r2SCAN+rVV10 predicts that InV₂O₆ (201) (No. 12) has a surface energy γ of 0.99 J/m^2.
DFT-r2SCAN gives vasilite (Pd₁₆S₇) an atomic volume of 15.8 Å³ per atom. When it is measured, the volume is 15.48 Å³/atom (diffraction).